First-principles data

Crystal & Symmetry & System & Method & Mean atomic volume [Å³/atom] & expt. \\
\hline
CaCuSe2 & P4/mmm & - & SevenNet-l3i5 (machine-learned potential) & 23 & - \\
Al$_{2}$InPAs$_{2}$ & I-4m2 & - & PET-OMat-S (machine-learned potential) & 24 & - \\
GaAl2Sb3 & P3m1 & - & PET-OMAD-S (machine-learned potential) & 29 & - \\
Zr2InN & P63/mmc & - & GGA-PBEsol & 17 & - \\
AlAgRuTi & I-4m2 & - & PET-MAD-S 1.6 (machine-learned potential) & 15 & - \\
SrMgGe & P-6m2 & - & GGA-PBEsol & 27 & - \\
AlAg & P3m1 & - & optB86b-vdW & 17 & AlAg (R-3m): volume = 17.18 Å³/atom (diffraction) \\
Ru$_{2}$YSi$_{2}$ & Fmmm & - & PET-OMAD-S (machine-learned potential) & 16 & - \\
ordered Ge$_{0.25}$Si$_{0.75}$ & P3m1 & - & GFN1-xTB (tight binding) & 23 & - \\
barium metal (Ba) & Fm-3m & - & revPBE & 56 & Ba (Im-3m): volume = 62.50 Å³/atom (5 K, diffraction) \\
CsCl-type TlCa & Pm-3m & - & PET-OMAD-S (machine-learned potential) & 28 & volume = 28.47 Å³/atom (diffraction) \\
magnesium cyanamide (MgCN$_{2}$) & R-3m & - & LDA & 10 & - \\
NaNSiO & R3m & - & GGA-PBE & 17 & - \\
potassium iodide (KI) & Fm-3m & - & GGA-PBEsol & 43 & volume = 43.78 Å³/atom (diffraction) \\
AlRu & P63/mmc & - & GGA-PBE & 14 & AlRu (Pm-3m): volume = 13.39 Å³/atom (diffraction) \\
aluminium hydride (AlH$_{3}$) & R-3c & under an applied pressure of 5 GPa & GGA-PBE & 8 & AlH3 (Pnnm) at ambient pressure: volume = 9.52 Å³/atom (293 K, diffraction) \\
CdAs2O6 & P-31m & +1.5% uniaxial strain along [0001] & LDA & 11 & unstrained CdAs2O6 (P-31m): volume = 10.91 Å³/atom (293 K, diffraction) \\
wurtzite gallium(III) nitride & P6$_{3}$mc & under an applied pressure of 8 GPa & GFN1-xTB (tight binding) & 12 & GaN (P63mc) at ambient pressure: volume = 11.52 Å³/atom (diffraction) \\
wurtzite aluminum nitride & P6$_{3}$mc & - & GGA-PBE & 11 & volume = 10.43 Å³/atom (diffraction) \\
L12 Pd$_{3}$Y & - & - & PET-OMAD-S (machine-learned potential) & 17 & volume = 16.83 Å³/atom (diffraction) \\
antifluorite disodium sulfide & - & - & PET-MAD-S 1.6 (machine-learned potential) & 23 & volume = 23.39 Å³/atom (diffraction) \\
ordered Mg$_{0.5}$Cd$_{0.5}$Se & R3m & - & vdW-DF-C09 & 28 & - \\
rock-salt TiC & Fm-3m & -1% uniaxial strain along [111] & r²SCAN & 10 & unstrained TiC (Fm-3m): volume = 10.13 Å³/atom (diffraction) \\
lanthanum platinum borocarbide (LaPt$_{2}$B$_{2}$C) & I4/mmm & - & GGA-PBE & 14 & - \\